DSH predicts that ScAl2B2N5 (space group Imm2) has a calculated band gap Eg of 3.54 eV. As measured, Cs2AgBiBr6 (double perovskite, Fm-3m) at ambient pressure has a band gap of 1.95 eV (diffuse reflectance). HSE03 gives cubic caesium silver bismuth bromide (at 4 GPa) a calculated band gap Eg of 1.76 eV. Experimentally, unstrained Cu2CdGeSe4 (I-42m) has a band gap of 1.29 eV (300 K). DFT (PBEsol) gives stannite Cu2CdGeSe4 (space group I-42m) (-3.6% biaxial strain in the (001) plane, other dimensions held) a calculated band gap Eg of 0.00 eV. r2SCANh gives Al3B2As5 (space group Imm2, orthorhombic) a calculated band gap Eg of 1.50 eV.